[revPBE] LiYbW2O8 (P2/c): cell length a = 5.039 angstrom, b lattice parameter = 6.102 angstrom, c = 11.063 angstrom, interaxial angle β = 114.78 degrees
[vdW-DF3-opt2] α-Ti (P6_3/mmc): cell length a = 2.909 angstrom, c = 4.605 angstrom [experiment: a = 2.95, c = 4.68 Å (hcp (α), 293 K, X-ray diffraction)]
[LDA] B33 PtHf (Cmcm): cell length a = 3.326 angstrom, b lattice parameter = 10.169 angstrom, c = 4.233 angstrom
[PBEsol] ScSI (Pmmn): cell length a = 3.853 angstrom, b lattice parameter = 5.043 angstrom, c = 9.064 angstrom
[SCAN] BaNaP3O9 (P2_12_12_1): cell length a = 5.745 angstrom, b lattice parameter = 11.047 angstrom, c = 12.281 angstrom [experiment: a = 5.785, b = 11.055, c = 12.278 Å (diffraction, on the paper's own axes)]
[r2SCAN+D4] rhombohedral CsGeCl3 (R3m): cell length a = 7.654 angstrom, c = 9.425 angstrom
[vdW-DF2] MnP-type PtGe (Pnma): cell length a = 6.102 angstrom, b lattice parameter = 3.891 angstrom, c = 6.477 angstrom [experiment: a = 5.719, b = 3.697, c = 6.084 Å (diffraction, on the paper's own axes)]
[r2SCANh] ICl (P21/c): cell length a = 12.592 angstrom, b lattice parameter = 4.433 angstrom, c = 11.789 angstrom, interaxial angle β = 114.79 degrees
[rev-vdW-DF2] BiCu3S3 (P212121): cell length a = 6.640 angstrom, b lattice parameter = 7.469 angstrom, c = 10.619 angstrom [experiment: a = 6.706 Å (300 K, powder XRD, on the paper's own axes)]
[revPBE] uvarovite (Cr2Ca3Si3O12): cell length a = 12.206 angstrom [experiment: a = 11.996 Å]
[revPBE] VLaI5O16 (P2_1/c): cell length a = 7.901 angstrom, b lattice parameter = 18.622 angstrom, c = 13.083 angstrom, interaxial angle β = 123.89 degrees
[RPBE] AgTlTe2 (I-4m2): cell length a = 3.651 angstrom, c = 19.220 angstrom [experiment: a = 3.92, c = 15.22 Å (diffraction)]
[r2SCAN] Cu (Fm-3m): cell length a = 3.573 angstrom [experiment: a = 3.615 Å (fcc)]
[revPBE] β-Mo2N: cell length a = 4.266 angstrom, c = 8.061 angstrom [experiment: a = 4.204 Å (β, tetragonal)]
[HSE06] tetragonal BaO2 (I4/mmm): cell length a = 3.804 angstrom, c = 6.861 angstrom [experiment: a = 3.79 Å (C11)]
[revPBE] AuRbI3 (C2/m) (remark: it relaxed far from the starting structure): cell length a = 13.555 angstrom, b lattice parameter = 8.427 angstrom, c = 10.068 angstrom, interaxial angle β = 108.62 degrees [experiment: a = 13.447, b = 7.873, c = 8.767 Å (single crystal, 200 K, single-crystal X-ray diffraction, on the paper's own axes)]
[LDA] FeSi-type OsSi (P2_13): cell length a = 4.721 angstrom [experiment: a = 4.729 Å]
[LDA] tetragonal Mn2Sb: cell length a = 3.833 angstrom, c = 5.848 angstrom [experiment: a = 4.078, c = 6.557 Å (Cu2Sb type)]
[vdW-DF2] zincochromite (Cr2ZnO4): cell length a = 8.538 angstrom [experiment: a = 8.3 Å (spinel)]
[optB88-vdW] perovskite Ni3MgC: cell length a = 3.816 angstrom [experiment: a = 3.812 Å (cubic anti-perovskite)]
[LAK] CsVO3 (Pbcm): cell length a = 5.453 angstrom, b lattice parameter = 12.230 angstrom, c = 5.788 angstrom [experiment: a = 5.393, b = 12.249, c = 5.786 Å (diffraction, on the paper's own axes)]
[BLYP] szomolnokite (FeSO4·H2O): cell length a = 7.076 angstrom, b lattice parameter = 7.899 angstrom, c = 7.873 angstrom, interaxial angle β = 114.74 degrees [experiment: a = 7.086, b = 7.554, c = 7.78 Å (monoclinic kieserite type (alpha), single crystal, 293 K, C2/c setting, single-crystal XRD, on the paper's own axes)]
[r2SCANh] AuSe (C2/m): cell length a = 8.936 angstrom, b lattice parameter = 3.677 angstrom, c = 6.338 angstrom, interaxial angle β = 103.88 degrees [experiment: a = 8.355, b = 3.663, c = 6.262 Å (X-ray diffraction, on the paper's own axes)]
[r2SCAN+D4] MnPb2O4 (P-42_1c): cell length a = 12.820 angstrom, c = 5.115 angstrom [experiment: a = 12.773, c = 5.142 Å (diffraction)]
[HSE06+D3] SnHf2C MAX phase: cell length a = 3.268 angstrom, c = 14.388 angstrom [experiment: a = 3.32, c = 14.39 Å (211 MAX phase)]
[revTPSS] brucite Mg(OH)2 (P-3m1): cell length a = 3.160 angstrom, c = 4.694 angstrom [experiment: a = 3.15, c = 4.783 Å (brucite, trigonal, 300 K, synchrotron powder X-ray diffraction)]
[vdW-DF-cx] orthorhombic K2SO4: cell length a = 7.488 angstrom, b lattice parameter = 5.755 angstrom, c = 10.078 angstrom [experiment: a = 7.456, b = 5.776, c = 10.08 Å (diffraction, on the paper's own axes)]
[SCAN] SbAs (R3m): cell length a = 4.070 angstrom, c = 10.597 angstrom [experiment: a = 4.066, c = 10.889 Å (single crystal, 295 K, single-crystal X-ray diffraction)]
[MS2] NaH3Se2O6 (P2_1/c): cell length a = 5.837 angstrom, b lattice parameter = 4.947 angstrom, c = 11.547 angstrom, interaxial angle β = 118.12 degrees
[BLYP] CsCl-type AuSc: cell length a = 3.455 angstrom [experiment: a = 3.369 Å (experimental lattice constant quoted from earlier work)]
[r2SCAN0] 3R-AlCuO2: cell length a = 2.834 angstrom, c = 16.853 angstrom [experiment: a = 2.856, c = 16.94 Å (295 K, powder X-ray diffraction)]
[PBE+D3] alpha-Cr: cell length a = 2.832 angstrom [experiment: a = 2.884 Å (α cI2)]